Calculated properties

compound & symmetry & case & theory & remark & result & measured \\
\hline
cubic perovskite BZO & - & (001) in-plane biaxial strain of +1.5% & PBEsol & without LO-TO splitting & highest zone-center phonon 506 cm⁻¹ & unstrained BaZrO3 (cubic perovskite, Pm-3m): highest zone-centre phonon 516 cm⁻¹ (single crystal, infrared reflectivity with Kramers-Kronig analysis) \\
CdMg$_4$S$_5$ & R3m & - & PET-MAD-S 1.6 (machine-learned potential) & - & volume 23.2 Å³ per atom & - \\
ReSnTe$_4$ & P$\bar{6}$m2 & at 3 gigapascals & PBE & - & spin polarisation near the Fermi level 6.90 %; largest spin moment on one atom 0.351 μB & - \\
orthorhombic platinum monosilicide & Pnma & - & PBEsol & - & density 12.44 g/cm³; mean distance to the nearest neighbour 2.422 Å; lattice constant a 5.585 Å; lattice constant b 3.608 Å; lattice constant c 5.913 Å; mean distance from the Pt site to its 10 nearest neighbours 2.666 Å & density 12.4 g/cm³ (orthorhombic, 298 K), a = 5.577 Å (diffraction, on the paper's own axes) \\